ordered Zn0.25Hg0.75S (space group P63mc) was studied in DFT (PBEsol), where its volume equals 23.8 Å^3/atom.
Within DFT (PBEsol), a neutral S interstitial in Cs2Cd2SPo2 (space group C2/m) (28-atom cell) is found to have a maximum host-atom displacement of 0.527 angstrom.
Within MS-B86bl, a neutral Sb interstitial in In4PAs2Sb (space group P-4m2) (32-atom cell, from the pure elements) (remark: doubtful: it includes the strain energy of another functional's geometry) is found to have a formation energy E_f of 2.82 eV.
The (110) facet of CaMg5Y4 (space group P4/mmm) (10.7 Å thick layer) was studied in DFT (PBEsol), where its surface energy σ equals 0.95 J/m^2.
Within BEEF-vdW, the (11-20) surface of FrYO2 (space group P63/mmc) (8.9 Å film) is found to have an E_vac − E_CBM of 1.80 eV.
Within optB88-vdW, Si substituting for Ga (next to 4 Sb) in In2Ga2PSb3 (space group Amm2) (1 in 8) (remark: doubtful: it includes the strain energy of another functional's geometry) is found to have a substitution energy E_sub of 0.78 eV.
Within DFT-LDA, the (11-20) facet of MgPb2Sn2S5 (space group R3m) (8.0 Å thick layer) (remark: doubtful: it includes the strain energy of another functional's geometry) is found to have a surface energy σ of 0.55 J/m^2.
Within DFT (PBEsol), V_Zn^0 (site 3 of 3) in Rh3Zn2Al (space group Cmmm) (36-atom supercell, elemental reference states) is found to have a formation energy E_f of 2.94 eV.
Within r2SCAN meta-GGA, TaPtSi (space group Pnma) is found to have a theoretical density of 14.80 g cm⁻³, a mean nearest-neighbour (NN) spacing of 2.472 angstrom, a unit-cell edge length a of 6.442 angstrom, a length of lattice vector b of 3.805 angstrom, a c lattice constant of 7.400 angstrom and an avg. distance from Ta to its 13 NNs of 2.895 angstrom. Experiment gives it a = 6.399, b = 3.815, c = 7.367 Å (powder XRD, on the paper's own axes).
A neutral O interstitial in CaTa2O6 (space group C2/m) (36-atom cell, from the pure elements) was studied in HSE06 hybrid DFT (remark: doubtful: it includes the strain energy of another functional's geometry), where its formation energy E_f equals 1.06 eV.
The (100) facet of YMnFeGe2 (space group I-4m2) (3.9 Å thick layer) was studied in r2SCAN meta-GGA, where its average DOS within approximately ±0.2 eV of the Fermi level equals 0.374 states/eV per atom, its electron spin polarization in an energy window around EF equals 67.57 % and its maximum atom-resolved spin moment equals 3.708 μB.
Within HSE06 hybrid DFT, Ni substituting for Ga in Ga2Se2Te (space group I41md) (1 in 16) (remark: doubtful) is found to have a theoretical maximum gap around the Fermi energy of 1.352 eV.